Formula & Space group & Case & Theory & Average volume per atom [Å³ per atom] & experiment \\
\hline
tetragonal lanthanum platinum lead silicide (LaPtPb$_2$Si) & I4mm, no. 107 & - & AM05 & 24.1 & - \\
trigonal Ga$_2$TeSe & P$\bar{3}$m1, no. 164 & at 2 GPa & PET-OMAD-S+D3(BJ) (machine-learned potential) & 24.2 & - \\
YWO4 & I41/a & at 6 GPa & PET-OMat-S (machine-learned potential) & 11.8 & - \\
hexagonal Cu-Ag compound Cu$_7$Ag & P$\bar{6}$m2, no. 187 & (10$\bar{1}$0)-plane biaxial strain: -0.75% & MACE-MPA-0 (machine-learned potential) & 12.8 & - \\
KFeO6Br & P312 & at 5 GPa & MACE-MPA-0 (machine-learned potential) & 14.1 & - \\
orthorhombic Ba-Ag-Pd compound BaAg$_2$Pd & Cmcm, no. 63 & - & PBEsol & 23.8 & - \\
Y3PbB & Pm-3m & - & PBEsol & 24.7 & - \\
rhombohedral yttrium aluminum oxide (Y$_3$AlO$_6$) & R3, no. 146 & at 12 GPa & r²SCAN & 11.7 & - \\
Y2Pt4PbGa & P-3m1 & - & PET-OMat-S (machine-learned potential) & 20.4 & - \\
wurtzite ZnTe & P63mc & +1.5% biaxial strain in the (11-20) plane & CHGNet 0.3.0 (machine-learned potential) & 29.9 & unstrained ZnTe (P63mc): volume = 27.59 Å³/atom (diffraction) \\
CrRu2MgZn & Pmmn & - & HSE06 & 14.0 & - \\
Cu2Al3 & P-3m1 & +0.8% biaxial strain in the (10-10) plane & r²SCAN & 14.7 & - \\
tetragonal calcium nickel oxide (CaNiO$_2$) & P4/mmm, no. 123 & at 12 GPa & SevenNet-0 (machine-learned potential) & 11.0 & - \\
rhombohedral yttrium hafnium nitride (YHfN$_2$) & R$\bar{3}$m, no. 166 & - & mBEEF & 12.7 & - \\
Ba2Li6In & P-3m1 & +3% uniaxial strain along [0001] & LDA & 26.6 & - \\
tetragonal barium copper bismuth antimonide (Ba$_2$Cu$_2$BiSb) & P$\bar{4}$m2, no. 115 & - & HSE06 & 30.3 & - \\